First-principles data

DFT-HSE06 run on monoclinic Sc₅SbTe₅ [#12] finished: theoretical band-gap energy = 0.00 eV
DFT-r2SCAN run on CuAg5 [P4/mmm] finished: K0 = 110 GPa
DFT-r2SCAN run on orthorhombic ordered Mg₀.₂Zn₀.₈S [#36], (530) slab finished: surface energy γ = 0.52 J m-2
DFT-HSE06 run on orthorhombic La₂CoO₄ finished: cell volume per atom = 13.8 A^3/atom [measured: volume 13.50 Å³/atom (diffraction)]
DFT-r2SCAN run on cubic PtCu₃ [#221] finished: cell volume per atom = 12.5 A^3/atom
DFT-HSE06 run on orthorhombic Ca₅Ga₂As₆ [#55] finished: theoretical band-gap energy = 0.71 eV
DFT-r2SCAN run on cubic Zr₄Os₇Ge₆ [#229] finished: magnetic moment per atom = 0.00 Bohr magnetons per atom
r2SCAN+U run on orthorhombic Ba₇Cu₂₄CoO₃₂ [#42] finished: ΔHf = -1.26 eV atom⁻¹
r2SCAN+rVV10 run on HgSn(BO3)2 [R-3] finished: equilibrium crystal shape (ECS) elongation = 1, Wulff shape flatness = 1.138, dominant facet family's share of the equilibrium crystal shape (ECS) area = 58 %, average surface energy γ_avg of the Wulff particle = 0.97 J m-2, energy of formation of a 5 nm nanocrystal = -1.897 eV atom⁻¹, Wadell sphericity of the Wulff polyhedron = 0.91
DFT-HSE06 run on hcp Hf [#194] finished: theoretical band-gap energy = 0.00 eV [measured: band gap 0 eV (hcp, a metal, no gap)]
DFT-r2SCAN run on rhombohedral Au₃₁InS₁₆ [#166], (01-12) slab (remark: perhaps lowered by a distortion) finished: surface energy γ = 0.44 J m-2
DFT-r2SCAN run on Sc3Te2Se2 [C2/m], (31-1) surface finished: surface energy γ = 0.38 J m-2
DD-RSH-CAM with spin-orbit coupling run on BaAs2S4 [Cc] finished: theoretical Eg^dir − Eg (DD-RSH-CAM) = 0.08 eV
DFT-r2SCAN run on tetragonal V₇Si [#139] finished: magnetic moment per atom = 0.00 Bohr magnetons per atom
r2SCAN+rVV10 run on 1T-NbS₂ finished: sliding energy barrier = 2.88 meV Å⁻², sliding energy barrier (higher value if there are two interlayer gaps) = 2.88 meV Å⁻²
DFT-r2SCAN run on monoclinic W₂N₃ [#8] finished: volumetric mass density = 12.52 g/cm3, decomposition energy (negative if stable) = -112 meV per atom, energy of cohesion = 6.62 eV atom⁻¹, electronic density of states at the Fermi level N(EF) = 0.02 per eV per atom
r2SCAN+rVV10 run on Heusler Co₂ZnGe finished: ΔHf = -0.06 eV atom⁻¹
RPBE run on hexagonal Th₃P₂Te [#194], (0001) slab finished: hydrogen adsorption energy calculated with the RPBE functional = -1.00 eV, sulfur adsorption energy calculated with the RPBE functional = -3.72 eV, hydrogen adsorption energy minus sulfur adsorption energy calculated with the RPBE functional = 2.73 eV
r2SCAN+rVV10 run on orthorhombic Y₄PtS₂ [#63] finished: K0 = 85 GPa
DFT-PBEsol run on hexagonal Ti₆ZnSn [#187], (0001) slab finished: surface energy γ = 1.89 J m-2
DFT-r2SCAN run on AgSe2 [Pa-3], (201) surface finished: surface energy γ = 0.37 J m-2
DFT-r2SCAN run on La4Al6O15 [C2/c], (11-2) surface finished: surface energy γ = 1.35 J m-2
DFT-r2SCAN run on orthorhombic Ti₄N₃ [#65] finished: magnetic moment per atom = 0.00 Bohr magnetons per atom
DFT-r2SCAN run on hexagonal Nb₄GaC₂ [#194] finished: cell volume per atom = 14.3 A^3/atom
the study of a defect in DD-RSH-CAM (with r2SCAN+rVV10's lattice and size correction) run on MgAl2Se4 [R-3m], Mg on Al's site finished: DD-RSH-CAM acceptor ionisation energy of the defect, measured from the valence band edge = 0.55 eV, distance of the deepest charge transition level from the closer band edge, calculated with DD-RSH-CAM = 0.55 eV
DFT-r2SCAN run on tetragonal YNi₄Zn₈ [#139] finished: cell volume per atom = 13.7 A^3/atom
r2SCAN+rVV10, against HSE06's band edges run on orthorhombic CsBiHgSe₃ [#63], interstitial C atom (Cᵢ) finished: donor depth below Ec = 0.74 eV, acceptor CTL w.r.t. VBM = 1.12 eV, ionisation energy of the defect's deepest level with respect to the closer band edge = 0.74 eV
DFT-r2SCAN run on Zn5Se4S [R3m] finished: shear modulus of elasticity = 31 GPa, Young's modulus (Y) = 81 GPa
r2SCAN+rVV10 run on TaON [I41md] finished: cell volume per atom = 13.0 A^3/atom [measured: TaON (P21/c): volume 10.76 Å³/atom (diffraction)]
DFT-r2SCAN run on β-Ta₃Ge finished: shear modulus of elasticity = 83 GPa, Young's modulus (Y) = 220 GPa
DFT-r2SCAN run on GdAl4 [Imma], (105) surface finished: workfunction = 3.99 eV
DFT-r2SCAN run on monoclinic Ti₂S₃ [#12] finished: volumetric mass density = 3.66 g/cm3, decomposition energy (negative if stable) = 22 meV per atom, energy of cohesion = 5.25 eV atom⁻¹, electronic density of states at the Fermi level N(EF) = 0.61 per eV per atom [measured: Ti2S3 (phase not stated): density 3.52 g/cm³]